tetragonal LiAg2VO4 (No. 121) | r2SCAN | formation energy from the elements: -1.7 eV atom⁻¹
KTaWN4 (I-4) | r2SCAN+rVV10 | formation energy from the elements: -0.8 eV atom⁻¹
orthorhombic CoFeO(PO4) (No. 74) | r2SCAN | formation energy from the elements: -1.9 eV atom⁻¹
NdFe3(BO3)4 (R32) | r2SCAN+U | formation energy from the elements: -2.5 eV atom⁻¹
orthorhombic Ac2TiSeS4 (No. 26) | r2SCAN+rVV10 | formation energy from the elements: -2.1 eV atom⁻¹
InAlSiSe4 (I-4) | r2SCAN | formation energy from the elements: -0.6 eV atom⁻¹
CsYHgS3 (Cmcm) | r2SCAN+rVV10 | formation energy from the elements: -1.5 eV atom⁻¹
orthorhombic HfSnSe2S (No. 62) | HSE06+D3 | formation energy from the elements: -1.2 eV atom⁻¹
hexagonal TlAgSe (No. 194) | r2SCAN | formation energy from the elements: -0.3 eV atom⁻¹ [experiment: TlAgSe (Pnma): formation enthalpy -74.3 kJ/mol, or -0.2567 eV/atom (298 K, EMF)]
cubic Lu4Rh7Ge6 (No. 229) | PBE | formation energy from the elements: -0.9 eV atom⁻¹
monoclinic Mg10O10S (No. 3) | r2SCAN+rVV10 | formation energy from the elements: -2.8 eV atom⁻¹
rhombohedral MgBeN (No. 166) | r2SCAN+rVV10 | formation energy from the elements: -0.9 eV atom⁻¹